Calculations on Ge substituting for As in zinc-blende InAs (F-43m) (25% Ge) with DFT (PBE) yield a unit-cell parameter a of 6.200 Å, an average nearest-neighbor distance at the 4-coordinate dopant site of 2.663 Å and a ΔV/V (per-atom volumes) of 0.664 %.
Calculations on Sb replacing Te (next to 2 Cd, 1 Mg and 1 Zn) in MgCd2ZnTe4 (No. 38) (1/16 substitution) with r2SCAN+D3(BJ) (remark: doubtful: it includes the strain energy of another functional's geometry) yield an energy of substitution of 2.00 eV.
With DFT (r2SCAN), we obtain for CoAl2 (No. 164) (remark: doubtful: it includes the strain energy of another functional's geometry) a formation energy per atom of -0.18 eV atom⁻¹.
With DFT (r2SCAN), we obtain for a (11-20)-oriented surface of CdScInO4 (No. 160) (film 3.5 angstroms in thickness) an EA of 3.82 eV.
Calculations on the (110) surface of Ti2Cd (I4/mmm) (4.1 Å film) with DFT (PBE) yield a ⟨dNN⟩ of 2.773 Å, a slab thickness between the outermost nuclei of 2.150 Å and a shortest interatomic distance of 2.682 Å.
With HSE06+D3(BJ), we obtain for a (110)-oriented surface of zinc-blende HgSe (No. 216) (film 15.5 angstroms in thickness) an EA of 5.10 eV.
With DFT (PBE), we obtain for a (11-20)-oriented surface of AgCuBr2 (No. 156) (film 6.3 angstroms in thickness) a ⟨dNN⟩ of 2.471 Å, a slab thickness between the outermost nuclei of 4.747 Å and a shortest interatomic distance of 2.396 Å.
With DFT (r2SCAN), we obtain for Cl replacing Te (next to 3 In and 3 Sb) in a sheet of InSbTe3 (1/12 substitution) a work function of 4.53 eV.
With DFT-LDA, we obtain for the (111) surface of δ-TiH2 (Fm-3m) (10.2 Å film) a near-Fermi-level density of states (DOS, window half-width ≈ 0.2 eV) of 0.777 states/eV per atom.
Calculations on HfZrSe2Te2 (No. 12) with PBE+D3(BJ) yield a formation energy per atom of -1.08 eV atom⁻¹.
Calculations on O substituting for N in rock-salt TiN (Fm-3m) (1 in 16) with DFT (PBEsol) yield a unit-cell parameter a of 4.210 Å, an average nearest-neighbor distance at the 6-coordinate dopant site of 2.197 Å and a ΔV/V (per-atom volumes) of 0.315 %.
Calculations on ZnO (F-43m) with rigid-ion Morse (force field) yield a V/N of 11.7 Å³/atom. As measured, ZnO (P63mc) has a volume of 11.80 Å³/atom (diffraction).
With DFT (PBEsol), we obtain for Mg replacing In in AuInGe2N4 (No. 82) (1/4 substitution) (remark: doubtful) a near-Fermi-level density of states (DOS, window half-width ≈ 0.4 eV) of 0.142 states/eV per atom.
With DFT (PBE), we obtain for the (11-20) surface of HfTiSi2C4 (P3m1) (4.9 Å film) an E_vac − E_VBM of 3.93 eV.
Calculations on Y2PCl3 (No. 123) with DFT (PBEsol) yield a unit-cell parameter a of 5.471 Å and a c-axis length of 5.229 Å.
With vdW-DF2, we obtain for TaReSi4 (No. 12) a near-Fermi-level density of states (DOS, window half-width ≈ 0.2 eV) of 0.200 states/eV per atom.